DFT results

## ordered ZnS0.25Se0.25Te0.5 (No. 156)
Stillinger-Weber (force field) results
average volume per atom: 24.9 Å³/atom

## MoCrO6 (No. 38), (001)-plane biaxial strain: -0.75%
MACE-MPA-0 (machine-learned potential) results
remark: doubtful: it relaxed to a cell whose proportions differ from the given one's by over 8%
strain energy: 0.537 meV atom⁻¹
mean in-plane stress (negative in compression): -0.706 GPa

## BaF2 (P-62m)
DFT-PBEsol results
average volume per atom: 17.3 Å³/atom
measured: BaF2 (Fm-3m): volume = 19.86 Å³/atom (diffraction)

## NaLaZr2O6 (No. 44)
DFT-r2SCAN results
average volume per atom: 13.5 Å³/atom